1. ZrVGa in P4/nmm: OFR2 atomic volume 16.9 Å³/atom
2. SiO2 in Pna21: PET-OMAD-S (machine-learned potential) atomic volume 15.2 Å³/atom; vs lab value: SiO2 (P3121): volume = 12.58 Å³/atom (diffraction)
3. monoclinic Cd3 Hg1 S1 Te4 Zn1 in Cm: r²SCAN atomic volume 31.7 Å³/atom
4. clausthalite (PbSe): r²SCAN atomic volume 29.5 Å³/atom; vs lab value: volume = 28.67 Å³/atom (298 K, diffraction)
5. tetragonal Ag1 As1 O4 Zn1 in I$\bar{4}$, +1.5% biaxial strain in the (001) plane: MACE-MPA-0 (machine-learned potential) atomic volume 15.8 Å³/atom
6. tetragonal Al2 In2 P1 Sb3 in P$\bar{4}$m2: r²SCAN atomic volume 29.8 Å³/atom
7. cubic Ge1 V1 in P2$_1$3: HSE atomic volume 14.0 Å³/atom
8. Ti3Pt3SnSi2 in Imm2: GGA-PBEsol atomic volume 17.5 Å³/atom
9. monoclinic Bi1 Ca3 Cd6 Sb2 in C2/m: HISS atomic volume 25.8 Å³/atom
10. orthorhombic Hf1 Nb1 Ni1 Si3 in Amm2: MACE-MPA-0 (machine-learned potential) atomic volume 15.4 Å³/atom
11. monoclinic Al1 As1 In3 Sb3 in Cm: DFT-LDA atomic volume 30.7 Å³/atom
12. tetragonal Ga1 In1 Li2 Se4 in I$\bar{4}$, at 1.5 GPa: B3LYP atomic volume 24.9 Å³/atom